| compound | symmetry | system | theory | mean atomic volume [Å³ per atom] | measured |
|---|---|---|---|---|---|
| AlB2-type ScB2 | - | at 12 GPa | PBEsol | 9.3 | ScB2 (P6/mmm) at ambient pressure: volume = 10.08 Å³/atom (diffraction) |
| monoclinic Ba2BiSbO6 | - | - | SevenNet-0 (machine-learned potential) | 16.2 | volume = 15.54 Å³/atom (diffraction) |
| SnGeTe2 | Imma | - | r2SCAN | 29.5 | - |
| W4S7Se | P3m1 | at 2 GPa | SevenNet-0+D3(BJ) (machine-learned potential) | 17.2 | - |